## CSe2 (Pa-3, #205)
MS0 results
remark: doubtful: it includes the strain energy of another functional's geometry
ΔHf: 0.77 eV per atom

## Sr3SnH2 (Cmcm)
r²SCAN+rVV10 results
harmonic mean of the directional hole effective masses: 0.559 mₑ

## Ga5P2As2Sb (C2, #5)
GGA-PBEsol results
remark: doubtful
low-frequency dielectric constant: 15.8

## SnSiO4 (Pmmm, #47)
GGA-PBEsol results
volumetric mass density: 5.750 g/cm^3
mean NN distance: 1.879 Å
unit cell dimension a: 2.955 Å
cell length b: 6.364 Å
c-axis length: 6.474 Å
mean bond length between the Sn site and its 6 nearest neighbours: 2.002 Å

## MgPb2SnTe4 (P2/m, #10)
r²SCAN results
unit cell dimension a: 7.757 Å
cell length b: 4.490 Å
c-axis length: 7.816 Å
volumetric mass density: 6.901 g/cm^3
mean NN distance: 3.116 Å
β (conventional cell): 109.3 °

## Sc6FeSe2 (P-62m, #189)
GGA-PBEsol results
average volume per atom: 18.8 Å^3/atom

## Lu6MoO12 (R-3, #148), with the lattice vectors of Sc6MoO12
HSE06 results
theoretical band gap Eg: 3.36 eV

## MgAu2SnS4 (I-42m)
MS1 results
remark: doubtful: it includes the strain energy of another functional's geometry
ΔHf: -0.36 eV per atom

## RuCu3Al6 (P3m1, #156)
r²SCAN results
N(E) within ~0.2 eV of EF: 0.194 states/eV per atom

## CdCoO2 (P4/nmm, #129)
GGA-PBEsol results
remark: not the ground state; without LO-TO splitting
highest-frequency Γ mode without LO–TO splitting: 522 cm^-1

## Rn (Im-3m, #229)
rVV10 results
average volume per atom: 59.8 Å^3/atom

## GeTe (P63/mmc, #194)
r²SCAN results
average volume per atom: 27.2 Å^3/atom
experiment: GeTe (Fm-3m): volume 27.27 Å³/atom (diffraction)

## AgCu2MnSe4 (Aem2)
r²SCAN results
N(E) within ~0.4 eV of EF: 0.683 states/eV per atom
spin polarization near EF: 23.93 %
largest local spin magnetic moment μ_spin: 3.807 μB
relative energy E_rel (reference: I-42m ordering): 6.534 meV atom⁻¹

## Gd2S2Te (P-3m1, #164)
GGA-PBEsol results
average volume per atom: 26.1 Å^3/atom

## Cu4ZnSn (P-1, #2)
PET-OMat-S (machine-learned potential) results
modulus of rigidity (Hill average): 26.09 GPa
Hill-averaged Young's modulus: 72.13 GPa
Poisson's ratio (Voigt–Reuss–Hill average): 0.382
longitudinal sound velocity vl (polycrystalline): 3.991 km s⁻¹
aggregate shear-wave velocity VS: 1.743 km s⁻¹
Debye temperature ΘD from the average sound velocity: 242.4 K

## Zr2Pt2GaAl (P-6m2, #187), +4.5% shear deformation between [1-100] and [0001]
SG4 results
N(E) within ~0.2 eV of EF: 0.548 states/eV per atom
strain energy: 4.419 meV atom⁻¹
shearing stress: 1.994 GPa

## C8H7ClO2Ru (P-1, #2)
HSE06+D3(BJ) results
theoretical band gap Eg: 3.98 eV

## NbCoGe (Pnma, #62), uniaxial strain ∥ [001]: +0.75%
r²SCAN results
unit cell dimension a: 6.304 Å
cell length b: 3.715 Å
c-axis length: 7.151 Å
volumetric mass density: 8.903 g/cm^3
mean NN distance: 2.441 Å
smallest first-neighbour distance of cobalt: 2.335 Å

## B2NSb, nanosheet, ε_biax = +1.5% in plane
LAK results
EA: 4.23 eV

## CoNi5Al (I4mm, #107)
WC results
net spin moment: 0.54 μB per atom

## Si5Ge6C (Pm, #6)
r²SCAN results
average volume per atom: 19.6 Å^3/atom

## Ta3CrAl2C2 (P3m1, #156), under biaxial strain of +3% in the (0001) plane
r²SCAN results
N(E) within ~0.2 eV of EF: 0.403 states/eV per atom
strain energy: 26.11 meV atom⁻¹
average of the two in-plane principal stresses (tension taken as positive): 9.462 GPa

## FeF4 (I-42m, #121)
rVV10 results
remark: doubtful: the cell is unstable against strain in DFT
single-crystal elastic constant C11: 43.04 GPa
single-crystal elastic constant C12: -0.39 GPa
single-crystal elastic constant C13: 6.38 GPa
single-crystal elastic constant C33: 36.01 GPa
single-crystal elastic constant C44: 6.36 GPa

## Hg3Zn4Te7 (R3m, #160), R3m-type order, 14% pairs of dissimilar atoms
GGA-PBEsol results
average volume per atom: 30.8 Å^3/atom

## SiH3Br (Cmc21, #36)
HSE06+D3 results
lowest zone-centre optic mode frequency (negative when imaginary): 35.27 cm^-1

## beta-tetrathiafulvalene (C6H4S4)
rVV10 results
remark: without LO-TO splitting
highest-frequency Γ mode without LO–TO splitting: 3141 cm^-1

## W3C (Pnma, #62), with the lattice vectors of Cr3C
LDA results
theoretical band gap Eg: 0.00 eV

## WMoSi3C5 (R3m), -4.5% biaxial strain in the (0001) plane
r²SCAN+rVV10 results
N(E) within ~0.2 eV of EF: 0.409 states/eV per atom

## FeNi5 (C2/m, #12)
GGA-PBEsol results
N(E) within ~0.2 eV of EF: 1.059 states/eV per atom
spin polarization near EF: -69.00 %
largest local spin magnetic moment μ_spin: 2.643 μB

## MgCdZn4O6 (P3, #143)
r²SCAN results
ΔHf: -1.79 eV per atom

## MoCr4Al (F-43m)
HSE06 results
N(E) within ~0.2 eV of EF: 0.394 states/eV per atom

## BSb (P42/mnm)
HSE06 results
theoretical band gap Eg: 1.14 eV